Simulation summary

formula  space group  system  functional  remark  result  experiment
Bi<sub>5</sub>SbSeTe<sub>8</sub>  -  2D sheet  PBEsol  -  mean electron mass 0.09 electron masses  -
Eu<sub>3</sub>FeO  Pm-3m, #221  ε<sub>biax</sub> = -3% in the (110) plane  PBEsol  doubtful  density of states within about 0.2 eV of the Fermi level 2.496 states/eV per atom; spin polarisation near the Fermi level 15.54 %  -
In<sub>7</sub>Te<sub>10</sub>  R32, #155  ε<sub>biax</sub> = +1.2% in the (11-20) plane  PET-MAD-S 1.6 (machine-learned potential)  -  volume 38.1 Å³ per atom  unstrained In7Te10 (R32): volume 35.52 Å³/atom (diffraction)
Ta<sub>6</sub>CAsN<sub>4</sub>  Pm, #6  uniaxial [100] strain of +2%  MACE-MPA-0 (machine-learned potential)  -  volume 12.8 Å³ per atom  -